Computed values

Ti<sub>3</sub>Rh<sub>3</sub>Ga<sub>2</sub>Si [P-62m, No. 189] was studied in r2SCAN meta-GGA, where its net magnetic moment μ equals 0.0 μB/atom.
Ti<sub>4</sub>Be<sub>3</sub>Si<sub>3</sub> [P2<sub>1</sub>/m, No. 11] was studied in r2SCAN meta-GGA, where its shear modulus equals 93 GPa and its tensile modulus equals 229 GPa.
Within r2SCAN meta-GGA, α-salt of tartar is found to have a calculated minimum direct band gap of 4.08 eV.
LuHfRh<sub>2</sub> [Fm-3m, No. 225] was studied in DFT (PBE), where its calculated E<sub>gap</sub> equals 0.0 eV.
Within r2SCAN meta-GGA, MgZr<sub>2</sub>H<sub>6</sub> [R-3m, No. 166] is found to have an enthalpy of formation of -0.5 eV atom⁻¹.
Ca2MgMn2As2O2 [I4/mmm] was studied in r2SCAN meta-GGA, where its density equals 4.49 g cm⁻³, its E<sub>compound</sub> − E<sub>competing</sub> phases equals 46 meV atom⁻¹ and its atomization energy per atom equals 4.48 eV atom⁻¹.
YCoSi [Pnma] was studied in r2SCAN meta-GGA, where its mean atomic volume equals 17 Å³/atom.
Within r2SCAN+U, orthorhombic terbium manganite (remark: 4f levels left out) is found to have a calculated minimum direct band gap of 0.51 eV. In the lab, it shows a smallest direct gap of 1.7 eV (single crystal, 295 K, ellipsometry).